Simulation summary

DFT-HSE06 run on orthorhombic magnesium tin nitride finished: theoretical smallest valence-to-conduction band separation at the same k-point = 2.30 eV [experiment: MgSnN2 (alloy, Fm-3m): band gap = 2.3 eV]